HSE06 run on Sn₆S₅Se in Amm2 finished: calculated band gap = 0.4 eV
r²SCAN+D3(BJ) run on GaInSb₂ in P3m1, under 6 GPa finished: volume = 28 Å³/atom
LDA run on InS, sheet (remark: without LO-TO splitting) finished: top optical phonon = 298 cm-1
PBE run on CuAgSr₄O₈ in C2/m, biaxial ε_∥ = -3%, (001) plane finished: lattice constant a = 12.65 Å, lattice constant b = 3.903 Å, lattice constant c = 8.110 Å, density = 5.619 g/cm³, mean distance to the nearest neighbour = 2.083 Å, shortest distance from O to its first shell of neighbours = 1.923 Å
r2SCAN run on MoTaCSi in R3m, biaxial ε_∥ = +0.8%, (0001) plane finished: density of states within about 0.2 eV of the Fermi level = 0.774 states/eV per atom, mean Fermi velocity = 3.825 10⁵ m/s, energy relative to the unstrained cell = 0.888 meV/atom, mean in-plane stress, positive in tension = 1.380 GPa
SevenNet-l3i5 (machine-learned potential) run on NbBiLi₂S₆ in R3 finished: elastic constant C11 = 43.73 GPa, elastic constant C12 = 21.41 GPa, elastic constant C13 = 24.12 GPa, elastic constant C33 = 43.30 GPa, elastic constant C44 = 1.76 GPa
PBEsol run on AlCuNi in P3m1 finished: elastic constant C13 = 95.77 GPa, elastic constant C33 = 301.4 GPa, elastic constant C44 = 58.24 GPa, Drude plasma energy (mean over directions) = 5.946 eV, Drude plasma energy (in the basal plane) = 5.426 eV, Drude plasma energy (along c) = 6.869 eV
HSE06@PBE run on GeBiSbTe₄, two-dimensional (2D) nanosheet finished: calculated smallest direct gap = 0.929 eV
PBEsol run on In3B3N5As in Cm finished: mean distance from the In site to its 3 nearest neighbours = 2.128 Å
PET-OMat-S (machine-learned potential) run on CaTi2S4 in Imma (remark: without LO-TO splitting) finished: top optical phonon = 385 cm-1
HSE06@PBE run on Cd₄S₂SeTe in Cm, [010] axis strained by +3%, remaining dimensions unchanged finished: calculated smallest direct gap = 1.273 eV
PET-OMat-S (machine-learned potential) run on WNb₃C₂ in Cm, +1% [001] uniaxial strain finished: energy relative to the unstrained cell = 1.277 meV/atom, uniaxial stress, positive in tension = 3.011 GPa
PBE run on SnSi₂Ge₃ in I4̄m2 finished: volume = 24 Å³/atom
PBEsol run on Ag₂Au₃Pd₂Si₃ in P2/m (remark: doubtful) finished: density of states within about 0.2 eV of the Fermi level = 0.302 states/eV per atom
rev-vdW-DF2 run on beta-germanium tetrabromide, under 3 GPa finished: volume = 28 Å³/atom; vs experiment: GeBr4 (P21/c) at ambient pressure: volume 34.68 Å³/atom (93 K, diffraction)
PBEsol run on δ-tungsten carbide finished: density = 15.79 g/cm³, mean distance to the nearest neighbour = 2.192 Å, lattice constant a = 2.899 Å, lattice constant c = 2.829 Å, mean distance from the C site to its 6 nearest neighbours = 2.192 Å; vs experiment: density 15.7 g/cm³ (α, hexagonal, 293 K), a = 2.9, c = 2.831 Å (hexagonal, MoC type)
PBE run on AgInTe2 in P-4m2, at 1 GPa finished: lattice constant a = 4.554 Å, lattice constant c = 6.533 Å, density = 5.858 g/cm³, mean distance to the nearest neighbour = 2.785 Å, shortest distance from In to its first shell of neighbours = 2.838 Å, longest distance from In to its first shell of neighbours = 2.838 Å; vs experiment: AgInTe2 (chalcopyrite, I-42d) at ambient pressure: density 6.12 g/cm³ (X-ray)
B3LYP run on zinc-blende ZnS finished: calculated band gap = 3.6 eV; vs experiment: band gap 3.6 eV (sphalerite, at Γ)
PBE+D3(BJ) run on W3NbS4Se4 in P3m1 finished: density = 7.996 g/cm³, mean distance to the nearest neighbour = 2.475 Å, lattice constant a = 3.253 Å, lattice constant c = 24.66 Å, mean distance from the W site to its 6 nearest neighbours = 2.496 Å
PET-OMat-S (machine-learned potential) run on Ni₅Ba₂Ge₄ in C2/m, biaxial ε_∥ = +0.8%, (010) plane finished: volume = 20 Å³/atom
PBEsol run on Ni₂Pt₃Co in P2/m finished: density of states within about 0.4 eV of the Fermi level = 1.326 states/eV per atom, spin polarisation near the Fermi level = -38.92 %, largest spin moment on one atom = 1.892 μB
PBEsol run on Fe₃Ge in Pm3̄m finished: lowest optical phonon at the zone centre (negative if imaginary) = 172.2 cm⁻¹
PBEsol run on LiNaB₂F₈ in Amm2, biaxial ε_∥ = -1%, (010) plane finished: volume = 11 Å³/atom
PBE+U run on K2Nb4Cr2O13 in C2/m finished: net moment = 0.0 μB/atom
r2SCAN run on Ba2ZrSnO6 in P4/mmm finished: energy of formation = -3.1 eV/atom
PBE run on ZrTi9Ge6 in Amm2, +0.8% biaxial strain in the (010) plane finished: density of states within about 0.4 eV of the Fermi level = 0.772 states/eV per atom, energy relative to the unstrained cell = 1.625 meV/atom, mean in-plane stress, positive in tension = 1.900 GPa
PBEsol run on NbZrSn₂O₆ in Pmm2, cell parameters taken from Ge₂ZrNbO₆ finished: density of states within about 0.2 eV of the Fermi level = 0.204 states/eV per atom
PET-MAD-S 1.6 (machine-learned potential) run on NbSi₃C₄ in P3m1 finished: shear modulus (Hill average) = 128.0 GPa, Young's modulus (Hill average) = 318.6 GPa, elastic constant C11 = 427.1 GPa, elastic constant C12 = 105.6 GPa, elastic constant C13 = 84.79 GPa, elastic constant C33 = 462.8 GPa
PBE run on FeNaCs₂F₆ in Fm3̄m finished: largest spin moment on one atom = 3.942 μB
PBEsol run on PTaO4 in Cmmm, +2% uniaxial strain along [010] (remark: without LO-TO splitting) finished: top optical phonon = 782 cm-1
PBE run on BiNaO₂ in C2/c finished: volume = 16 Å³/atom; vs experiment: volume 15.60 Å³/atom (diffraction)
r2SCAN run on Mo₃NbC₂N₂ in Pm, -2.4% biaxial strain in (010), no Poisson relaxation finished: density of states within about 0.2 eV of the Fermi level = 0.259 states/eV per atom, energy relative to the unstrained cell = 36.66 meV/atom, mean in-plane stress, positive in tension = -24.17 GPa